| Compound | Space group | Case | Method | VBM depth below vacuum [eV] | experiment |
|---|---|---|---|---|---|
| HfBaN2(11-20) slab | No. 160 | 9.1 Å thick film | r²SCAN+rVV10 | 3.0 | - |
| chalcopyrite GaCuSe2(110) slab | - | 3.9 Å thick film | GGA-PBEsol | 5.6 | - |
| Ga2AlN3 | Imm2 | (010) surface, 4.8 Å film | GGA-PBE | 5.4 | - |
| ZB InP(110) slab | - | 10.5 Å thick film | HSE06@PBE | 5.6 | ionisation energy = 5.69 eV ((110) face, photoelectric threshold) |
| ZrSiO4(100) slab | No. 119 | 9.3 Å thick film | GGA-PBE | 5.5 | - |
| orthorhombic tridymite (SiO2) | No. 20 | (110) slab, 13.2 Å thick film | GGA-PBE | 6.5 | SiO2 (amorphous): ionisation energy = 9.4 eV |
| CuPt-ordered Ga2PAs(11-20) slab | - | 8.0 Å thick film | HSE06@PBE | 5.5 | - |
| CsNa2BO3 | Pmmn | (100) surface, 11.7 Å film | HSE06@PBE | 5.4 | - |